Computed values

1. orthorhombic Se$_{4}$Sn$_{2}$Sr (space group Fdd2), cell and ions relaxed in r2SCAN+rVV10: B3LYP (remark: it relaxed far from the starting structure) calculated VBM–CBM gap 2.31 eV
2. monoclinic B$_{3}$Ba$_{6}$S$_{12}$Sb (space group P2$_{1}$/c): r2SCANh calculated VBM–CBM gap 3.43 eV
3. trigonal P$_{2}$Pd$_{3}$S$_{8}$ (space group P-3m1), cell and ions relaxed in r2SCAN+rVV10: G₀W₀@r2SCAN calculated VBM–CBM gap 2.64 eV; vs lab value: band gap 2.12 eV
4. GdScO3 (space group Pnma): BLYP calculated VBM–CBM gap 3.13 eV